Calculated properties

r2SCAN gives SrAgZnSi2 (space group I-4m2) a unit-cell parameter a of 4.321 Å, a c lattice constant of 10.47 Å, a crystal density of 5.386 g/cm3 and an average nearest-neighbour interatomic distance of 2.639 Å.
r2SCAN predicts that CdIn2SnO6 (space group R3, No. 146) ([1-100] axis strained uniaxially by +1.5%) has a unit-cell parameter a of 5.568 Å, a c lattice constant of 14.57 Å, a crystal density of 7.169 g/cm3, an average nearest-neighbour interatomic distance of 2.104 Å, a minimum distance from Cd to its nearest neighbors of 2.205 Å and a distance from Cd to its farthest first-shell neighbor of 2.518 Å.
r2SCAN predicts that Cd4MgS5 (space group I-4m2, No. 119) has a unit-cell parameter a of 4.130 Å, a c lattice constant of 29.10 Å, a crystal density of 4.244 g/cm3 and an average nearest-neighbour interatomic distance of 2.517 Å.
r2SCAN+D3(BJ) predicts that Ca2CdIBr5 (space group Cm, No. 8) ([010] axis strained uniaxially by +1.2%) has a unit-cell parameter a of 14.53 Å, a lattice parameter b of 4.235 Å, a c lattice constant of 9.866 Å, a crystal density of 4.042 g/cm3, an average nearest-neighbour interatomic distance of 2.868 Å and a minimum distance from Cd to its nearest neighbors of 2.832 Å.
PBEsol predicts that fluorite-type SrCl2 (space group Fm-3m) has a unit-cell parameter a of 6.914 Å, a crystal density of 3.185 g/cm3, an average nearest-neighbour interatomic distance of 2.994 Å and an average distance d_avg from Sr to the 8 nearest atoms of 2.994 Å. Experiment gives it a = 6.977 Å (fluorite type) and a density of 3.05 g/cm³ (288 to 298 K).
r2SCAN+rVV10 gives MgMoSe4 (space group C2/c) (-1.5% biaxial strain in the (010) plane) a unit-cell parameter a of 7.311 Å, a lattice parameter b of 15.77 Å, a c lattice constant of 6.134 Å, a crystal density of 4.992 g/cm3, an average nearest-neighbour interatomic distance of 2.435 Å and a minimum distance from Mo to its nearest neighbors of 2.303 Å.
r2SCAN gives PNO (space group I2_12_12_1, No. 24) (ε_biax = -2% in the (010) plane) a unit-cell parameter a of 4.352 Å, a lattice parameter b of 4.776 Å, a c lattice constant of 6.875 Å, a crystal density of 2.834 g/cm3, an average nearest-neighbour interatomic distance of 1.568 Å and a minimum distance from N to its nearest neighbors of 1.559 Å.
HSE06 gives RbZnP (space group P63/mmc) a unit-cell parameter a of 4.113 Å, a c lattice constant of 10.89 Å, a crystal density of 3.785 g/cm3 and an average nearest-neighbour interatomic distance of 2.787 Å.
r2SCAN predicts that MgScGa (space group P6_3/mmc, No. 194) has a unit-cell parameter a of 4.755 Å, a c lattice constant of 5.877 Å, a crystal density of 4.011 g/cm3 and an average nearest-neighbour interatomic distance of 2.810 Å.
r2SCAN predicts that Mg3Zr2 (space group R-3m) has a unit-cell parameter a of 3.227 Å, a c lattice constant of 38.82 Å, a crystal density of 3.635 g/cm3, an average nearest-neighbour interatomic distance of 3.146 Å, a minimum distance from Mg to its nearest neighbors of 3.190 Å and a distance from Mg to its farthest first-shell neighbor of 3.242 Å.
HSE06 gives Be2CdZn2S5 (space group R3m, No. 160) a unit-cell parameter a of 3.725 Å, a c lattice constant of 46.50 Å, a crystal density of 3.759 g/cm3, an average nearest-neighbour interatomic distance of 2.219 Å, a minimum distance from Be to its nearest neighbors of 2.069 Å and a distance from Be to its farthest first-shell neighbor of 2.241 Å.
r2SCAN+D3(BJ) gives In4Se3S (space group Cm, No. 8) a unit-cell parameter a of 16.91 Å, a lattice parameter b of 3.985 Å, a c lattice constant of 6.898 Å, a crystal density of 5.253 g/cm3, an average nearest-neighbour interatomic distance of 2.599 Å and a β angle of the conventional unit cell of 97.77 °.
r2SCAN predicts that Ga6P3SbAs2 (space group Cm, No. 8) has a unit-cell parameter a of 14.81 Å, a lattice parameter b of 3.971 Å, a c lattice constant of 9.497 Å, a crystal density of 4.840 g/cm3, an average nearest-neighbour interatomic distance of 2.402 Å and a β angle of the conventional unit cell of 105.9 °.
r2SCAN gives BaScS2F (space group P4/mmm, No. 123) a unit-cell parameter a of 5.106 Å, a c lattice constant of 4.154 Å, a crystal density of 4.070 g/cm3 and an average nearest-neighbour interatomic distance of 2.510 Å.
r2SCAN+rVV10 predicts that BaPb2I6 (space group R-3m, No. 166) has a unit-cell parameter a of 4.735 Å, a c lattice constant of 62.81 Å, a crystal density of 5.364 g/cm3 and an average nearest-neighbour interatomic distance of 3.307 Å.
r2SCAN gives potassium hydrosulfide (space group P2_1/m, No. 11) a unit-cell parameter a of 4.353 Å, a lattice parameter b of 4.930 Å, a c lattice constant of 6.588 Å, a crystal density of 1.726 g/cm3, an average nearest-neighbour interatomic distance of 1.874 Å and a β angle of the conventional unit cell of 100.8 °. When it is measured, a = 4.306, b = 4.91, c = 6.538 Å (4 K, neutron powder diffraction, on the paper's own axes). When KHS (B22, R-3m) is measured, the density is 1.71 g/cm³.
r2SCAN predicts that Ba3As2O8 (space group R-3m) has a unit-cell parameter a of 5.783 Å, a c lattice constant of 21.29 Å, a crystal density of 5.573 g/cm3 and an average nearest-neighbour interatomic distance of 1.914 Å. Measurements on it find a = 5.753, c = 21.18 Å (trigonal) and a density of 5.612 g/cm³ (trigonal).
r2SCAN predicts that KHI2 (space group I4/mcm, No. 140) (ε_biax = +3% in the (001) plane) has a unit-cell parameter a of 8.286 Å, a c lattice constant of 8.460 Å, a crystal density of 3.361 g/cm3, an average nearest-neighbour interatomic distance of 2.377 Å, a minimum distance from K to its nearest neighbors of 3.752 Å and a distance from K to its farthest first-shell neighbor of 3.752 Å.
PBEsol gives Ba2GeTe5 (space group Cm, No. 8) a unit-cell parameter a of 8.763 Å, a lattice parameter b of 11.21 Å, a c lattice constant of 7.284 Å, a crystal density of 5.717 g/cm3, an average nearest-neighbour interatomic distance of 2.901 Å and a β angle of the conventional unit cell of 126.9 °. Measurements on Ba2GeTe5 (orthorhombic) find a density of 5.863 g/cm³ (single crystal, X-ray density).
r2SCAN gives Ti2GeSi3 (space group C2) a unit-cell parameter a of 4.840 Å, a lattice parameter b of 8.333 Å, a c lattice constant of 4.926 Å, a crystal density of 4.846 g/cm3, an average nearest-neighbour interatomic distance of 2.552 Å and a β angle of the conventional unit cell of 119.4 °.
r2SCAN predicts that SrGa2S2Se2 (space group Cccm) has a unit-cell parameter a of 6.169 Å, a lattice parameter b of 10.74 Å, a c lattice constant of 10.81 Å, a crystal density of 4.163 g/cm3 and an average nearest-neighbour interatomic distance of 2.448 Å.
r2SCAN predicts that LaIrH6 (space group R-3m, No. 166) (ε_biax = +2.4% in the (11-20) plane) has a unit-cell parameter a of 4.744 Å, a c lattice constant of 12.21 Å, a crystal density of 7.191 g/cm3, an average nearest-neighbour interatomic distance of 1.770 Å, a minimum distance from H to its nearest neighbors of 1.657 Å and a distance from H to its farthest first-shell neighbor of 1.657 Å.
r2SCAN gives TlHfS2Cl (space group P2_1/m, No. 11) ([010] axis strained uniaxially by -3%) a unit-cell parameter a of 8.499 Å, a lattice parameter b of 3.588 Å, a c lattice constant of 8.914 Å, a crystal density of 6.108 g/cm3, an average nearest-neighbour interatomic distance of 2.625 Å and a minimum distance from S to its nearest neighbors of 2.490 Å.
r2SCAN predicts that Sn3Te (space group P4/mmm, No. 123) has a unit-cell parameter a of 4.380 Å, a c lattice constant of 6.261 Å, a crystal density of 6.688 g/cm3 and an average nearest-neighbour interatomic distance of 3.097 Å.
PBEsol predicts that galena (PbS) (space group Fm-3m) (-2% biaxial strain in the (111) plane) has a unit-cell parameter a of 5.868 Å, a crystal density of 7.874 g/cm3, an average nearest-neighbour interatomic distance of 2.934 Å, a minimum distance from S to its nearest neighbors of 2.934 Å, a distance from S to its farthest first-shell neighbor of 2.934 Å and an out-of-plane strain normal to (111) of 2.178 %. When unstrained PbS (cubic, Fm-3m) is measured, a = 5.936 Å (299 K). When unstrained PbS (galena, Fm-3m) is measured, the density is 7.6 g/cm³.
HSE06 gives Mg5CdZn2O8 (space group P4/mmm, No. 123) a unit-cell parameter a of 3.060 Å, a c lattice constant of 17.21 Å, a crystal density of 5.079 g/cm3, an average nearest-neighbour interatomic distance of 2.085 Å, a minimum distance from O to its nearest neighbors of 2.054 Å and a distance from O to its farthest first-shell neighbor of 2.373 Å.
r2SCAN predicts that BaCaAg2Te2F2 (space group P4mm, No. 99) (pressure: 2 GPa) has a unit-cell parameter a of 4.299 Å, a c lattice constant of 9.612 Å, a crystal density of 6.416 g/cm3, an average nearest-neighbour interatomic distance of 2.669 Å, a minimum distance from F to its nearest neighbors of 2.415 Å and a distance from F to its farthest first-shell neighbor of 2.642 Å.
HSE06 gives CsBe4P3 (space group P4/mmm) a unit-cell parameter a of 3.667 Å, a c lattice constant of 10.09 Å, a crystal density of 3.205 g/cm3, an average nearest-neighbour interatomic distance of 2.358 Å, a minimum distance from Be to its nearest neighbors of 2.159 Å and a distance from Be to its farthest first-shell neighbor of 2.792 Å.
r2SCAN predicts that PtNiCuAl3 (space group P3m1, No. 156) ([1-100] axis strained uniaxially by -1.2%) has a unit-cell parameter a of 4.157 Å, a c lattice constant of 5.163 Å, a crystal density of 8.479 g/cm3, an average nearest-neighbour interatomic distance of 2.517 Å, a minimum distance from Pt to its nearest neighbors of 2.559 Å and a distance from Pt to its farthest first-shell neighbor of 2.605 Å.
r2SCAN gives WCo (space group Pmma) (+0.75% biaxial strain in the (001) plane) a unit-cell parameter a of 4.295 Å, a lattice parameter b of 2.661 Å, a c lattice constant of 4.527 Å, a crystal density of 15.59 g/cm3, an average nearest-neighbour interatomic distance of 2.570 Å and a minimum distance from W to its nearest neighbors of 2.570 Å.
r2SCAN gives L21 VNi2Al a unit-cell parameter a of 5.749 Å, a crystal density of 6.828 g/cm3 and an average nearest-neighbour interatomic distance of 2.489 Å. When it is measured, a = 5.8 Å.
r2SCAN gives half-Heusler TiPtGe (space group F-43m, No. 216) (pressure: 10 GPa) a unit-cell parameter a of 5.846 Å, a crystal density of 10.49 g/cm3, an average nearest-neighbour interatomic distance of 2.531 Å, a minimum distance from Pt to its nearest neighbors of 2.531 Å, a distance from Pt to its farthest first-shell neighbor of 2.531 Å and a volumetric strain of -5.129 %. As measured, TiPtGe (F-43m) at ambient pressure has a = 5.935 Å (powder, diffraction).